Computed values

| formula | space group | case | measured | theory | result |
|---|---|---|---|---|---|
| Au₃In₃Zr₂ | #38 | - | - | DFT (PBEsol) | crystal density 11.86 g/cm3; avg. NN distance rNN 2.911 Å; unit-cell parameter a 4.810 Å; lattice parameter b 6.239 Å; c lattice constant 10.44 Å; average of the 12 shortest interatomic distances from the Zr site 3.026 Å |
| ReSTe | F-43m | - | volume 21.11 Å³/atom (296 K, diffraction) | DFT (PBE) | cell volume per atom 22.0 Å³ per atom |
| AlIn₂N₄Y | #156 | +0.75% biaxial strain parallel to (0001) | - | HSE06@PBE | theoretical bandgap energy 1.58 eV |
| CHf₃N₂ | #164 | +0.8% biaxial strain parallel to (0001) | - | DFT (PBE) | unit-cell parameter a 3.274 Å; c lattice constant 7.896 Å; crystal density 13.04 g/cm3; avg. NN distance rNN 2.284 Å; shortest N–neighbor distance in the first coordination shell 2.277 Å; distance from nitrogen to the furthest atom in its first coordination sphere 2.343 Å |